| formula | symmetry | case | functional | remark | result | experiment |
|---|---|---|---|---|---|---|
| SrCu2O2 | I4_1/amd, No. 141 | - | PBE0 | - | cell volume per atom 14.8 Å³/atom | - |
| cubic CaF2 | - | - | revPBE | - | speed of sound for longitudinal waves 6.18 km s⁻¹; transverse sound velocity 3.37 km s⁻¹; Θ_D 451 K | longitudinal speed of sound = 6.66 km/s (fluorite, polycrystal), transverse speed of sound = 3.67 km/s (295.5 K, Hill average of single-crystal constants), Debye temperature = 474 K (from Debye-type fit to thermal expansion) |
| HfB2O5 | P2_1/c, No. 14 | - | vdW-DF-cx | - | computed E_gap 4.42 eV | - |
| TbIG (Tb3Fe5O12) | - | - | rVV10 | 4f levels left out | computed direct gap E_g^dir 0.66 eV | - |
| ErVO4 | I4_1/amd, No. 141 | - | LDA | - | polycrystalline shear modulus G 57.7 GPa; isotropic Young's modulus 155 GPa; aggregate Poisson's ratio 0.341; second-order elastic constant C11 296 GPa; second-order elastic constant C12 63.1 GPa; second-order elastic constant C13 99.5 GPa | C11 = 256.6 GPa (Brillouin scattering), C12 = 53 GPa (Brillouin scattering), C13 = 79 GPa (Brillouin scattering) |
| half-Heusler ErPdBi | - | - | HSE06+D3 | - | polycrystalline shear modulus G 50.7 GPa; isotropic Young's modulus 131 GPa; aggregate Poisson's ratio 0.289; second-order elastic constant C11 165 GPa; second-order elastic constant C12 72.5 GPa; second-order elastic constant C13 72.5 GPa | Young's modulus = 110 GPa (half-Heusler, polycrystal, PEM) |
| monoclinic BiMnO3 | C2/c, No. 15 | - | PBEsol | - | net magnetic moment μ 0.80 μ_B/atom | saturation moment per atom = 0.72 μB (monoclinic perovskite) |
| Nb3Au | Pm-3n | - | PBEsol | - | formation energy per atom -0.13 eV/atom | - |
| CaI2 | P-3m1, No. 164 | - | r2SCAN | - | cell volume per atom 42.7 Å³/atom | - |
| tetragonal TlInTe2 | I4/mcm | - | HSE06+D3 | - | computed E_gap 0.63 eV | band gap = 0.86 eV (indirect) |
| VCl3 | R-3, No. 148 | - | rev-vdW-DF2 | - | a 5.945 Å; unit-cell parameter c 17.268 Å | a = 6.045 Å (FeCl3 type, X-ray powder diffraction) |
| Ba2GdInTe5 | Cmc2_1, No. 36 | - | PBE | - | a 4.598 Å; lattice constant b 20.596 Å; unit-cell parameter c 14.272 Å | a = 4.501, b = 20.064, c = 14.078 Å (153 K, diffraction, on the paper's own axes) |
| orthorhombic CaH2 | - | - | HSE06 | - | cell volume per atom 11.8 Å³/atom | volume = 12.25 Å³/atom (150 K, diffraction) |
| wurtzite ZnS | P63mc | on the r2SCAN structure | HISS | - | computed E_gap 3.99 eV | band gap = 3.91 eV (2H, 2 K, gap at Gamma) |
| CaTi2O4-type MgCr2O4 | - | - | vdW-DF3-opt2 | in its own antiferromagnetic order | net magnetic moment μ 0.00 μ_B/atom | - |
| Ba2CuTeO6 | C2/m | - | r2SCAN | - | a 10.279 Å; lattice constant b 5.720 Å; unit-cell parameter c 10.159 Å; β angle 107.93 ° | - |